{"formula": "hexagonal terbium indate", "sg": "P63cm", "measured": "volume 14.14 Å³/atom (273 K, diffraction)", "xc": "revPBE+D3", "atomic volume [A^3/atom]": 14.3}
{"formula": "epsilon-FeSi", "sg": "P213", "xc": "revPBE", "atomic volume [A^3/atom]": 11.1}
{"formula": "β-selenium tetrachloride", "measured": "volume 27.18 Å³/atom (diffraction)", "xc": "BLYP", "remark": "it relaxed far from the starting structure", "atomic volume [A^3/atom]": 117.4}
{"formula": "orthorhombic barium tetratitanate", "sg": "Pmmn", "xc": "r2SCANh", "atomic volume [A^3/atom]": 12.4}
{"formula": "TiB", "sg": "Pnma", "measured": "volume 10.67 Å³/atom (diffraction)", "xc": "DFT (LDA)", "atomic volume [A^3/atom]": 10.2}
{"formula": "cubic YCu", "sg": "Pm-3m", "xc": "r2SCAN+D4", "atomic volume [A^3/atom]": 20.6}
{"formula": "olivine-type Tm2ZnS4", "measured": "volume 23.21 Å³/atom (diffraction)", "xc": "DFT-PBEsol", "atomic volume [A^3/atom]": 22.5}
{"formula": "A15 Cr3Ga", "sg": "Pm-3n", "measured": "volume 12.58 Å³/atom (diffraction)", "xc": "LAK", "atomic volume [A^3/atom]": 15.1}
{"formula": "lacunar spinel GaV4Se8", "sg": "F-43m", "measured": "volume 20.02 Å³/atom (diffraction)", "xc": "revPBE+D3", "atomic volume [A^3/atom]": 19.2}
{"formula": "chalcopyrite CdGeP2", "sg": "I-42d", "measured": "volume 22.15 Å³/atom (diffraction)", "xc": "DFT-PBE", "atomic volume [A^3/atom]": 23.1}
{"formula": "tetragonal YAu2", "sg": "I4/mmm", "xc": "r2SCAN+D3", "atomic volume [A^3/atom]": 20.5}
{"formula": "RuO2", "sg": "P42/mnm", "measured": "volume 10.46 Å³/atom (diffraction)", "xc": "revPBE", "atomic volume [A^3/atom]": 10.8}